MACE-MPA-0 (machine-learned potential) gives ZrMoN2 in R-3m (remark: without LO-TO splitting) a highest Γ-point phonon frequency of 430 cm⁻¹.
rev-vdW-DF2 gives a sheet of copper tungsten sulfide (Cu2WS4) (+4% biaxial strain in its plane) (remark: without LO-TO splitting) a highest Γ-point phonon frequency of 440 cm⁻¹.
PET-MAD-S 1.6 (machine-learned potential) predicts that a sheet of SnZnSSe (remark: doubtful: it relaxed to a cell whose proportions differ from the given one's by over 8%; without LO-TO splitting) has a highest Γ-point phonon frequency of 332 cm⁻¹.
SevenNet-l3i5 (machine-learned potential) predicts that orthorhombic lead zirconium hafnium oxide (Pb3Zr2HfO9) in Amm2 (remark: without LO-TO splitting) has a highest Γ-point phonon frequency of 719 cm⁻¹.
LDA predicts that cubic magnesium zinc oxide (Mg3ZnO4) in Pm-3m (+2% biaxial strain in the (001) plane) (remark: doubtful; without LO-TO splitting) has a highest Γ-point phonon frequency of 549 cm⁻¹.
PET-MAD-S 1.6 (machine-learned potential) gives hexagonal sodium mercury phosphide (NaHgP) in P63mc (remark: without LO-TO splitting) a highest Γ-point phonon frequency of 223 cm⁻¹.
MACE-MPA-0 (machine-learned potential) predicts that tetragonal Ba2RuMnBi4 intermetallic in I-4m2 (remark: without LO-TO splitting) has a highest Γ-point phonon frequency of 155 cm⁻¹.
Experiment gives unstrained MoP (P-6m2) a highest zone-centre phonon of 409 cm⁻¹ (single crystal, Raman at room temperature). GGA-PBE predicts that hexagonal MoP (+2% biaxial strain in the (10-10) plane, other dimensions held) (remark: without LO-TO splitting) has a highest Γ-point phonon frequency of 374 cm⁻¹.
r²SCAN predicts that B2 AlRu in Pm-3m (remark: without LO-TO splitting) has a highest Γ-point phonon frequency of 325 cm⁻¹.
PET-MAD-S 1.6 (machine-learned potential) predicts that trigonal scandium gallium nitride (Sc2GaN3) in P-3m1 (remark: without LO-TO splitting) has a highest Γ-point phonon frequency of 696 cm⁻¹.
MACE-MPA-0 (machine-learned potential) predicts that rhombohedral Al5P3N2 in R3m (remark: without LO-TO splitting) has a highest Γ-point phonon frequency of 704 cm⁻¹.
SevenNet-l3i5 (machine-learned potential) predicts that monoclinic NbSbO5 in Cc (remark: without LO-TO splitting) has a highest Γ-point phonon frequency of 889 cm⁻¹.
GGA-PBEsol predicts that tetragonal HfZrN2F2 in P-4m2 (+3% uniaxial strain along [110], other dimensions held) (remark: without LO-TO splitting) has a highest Γ-point phonon frequency of 638 cm⁻¹.
SevenNet-l3i5 (machine-learned potential) gives orthorhombic InB2N3 in Cmc21 (remark: without LO-TO splitting) a highest Γ-point phonon frequency of 1000 cm⁻¹.
Experiment gives KNbO3 (Pm-3m) a highest zone-centre phonon of 815 cm⁻¹ (cubic, 1180 K, LO3 mode, IR reflectance). PET-MAD-S 1.6 (machine-learned potential) predicts that cubic perovskite KNbO3 (remark: without LO-TO splitting) has a highest Γ-point phonon frequency of 445 cm⁻¹.
GGA-PBEsol gives orthorhombic tin germanide (SnGe2) in Pnnm (remark: without LO-TO splitting) a highest Γ-point phonon frequency of 232 cm⁻¹.
GGA-PBEsol predicts that Cd7Pb in P4/mmm (remark: without LO-TO splitting) has a highest Γ-point phonon frequency of 118 cm⁻¹.
PET-OMat-S (machine-learned potential) predicts that monoclinic CdGaSe2Br in P2/m (remark: without LO-TO splitting) has a highest Γ-point phonon frequency of 232 cm⁻¹.
PET-OMat-S+D3(BJ) (machine-learned potential) predicts that tetragonal yttrium scandium aluminum nitride (YSc2AlN4) in I-4m2 (remark: without LO-TO splitting) has a highest Γ-point phonon frequency of 633 cm⁻¹.
GGA-PBE predicts that cubic cobalt phosphide (Co2P) in Fm-3m (on the lattice of Ir2P) (remark: without LO-TO splitting) has a highest Γ-point phonon frequency of 231 cm⁻¹.
GGA-PBEsol gives a sheet of BN (remark: without LO-TO splitting) a highest Γ-point phonon frequency of 1366 cm⁻¹.
optB88-vdW gives cubic lanthanum hydride (LaH2) in Fm-3m (on the lattice of LuH2) (remark: without LO-TO splitting) a highest Γ-point phonon frequency of 1396 cm⁻¹.
GGA-PBEsol predicts that ThAsSe in P4/nmm (remark: without LO-TO splitting) has a highest Γ-point phonon frequency of 197 cm⁻¹.
r²SCAN+rVV10 predicts that 1T-TaSe2 in P-3m1 (-0.75% biaxial strain in the (0001) plane) (remark: without LO-TO splitting) has a highest Γ-point phonon frequency of 270 cm⁻¹.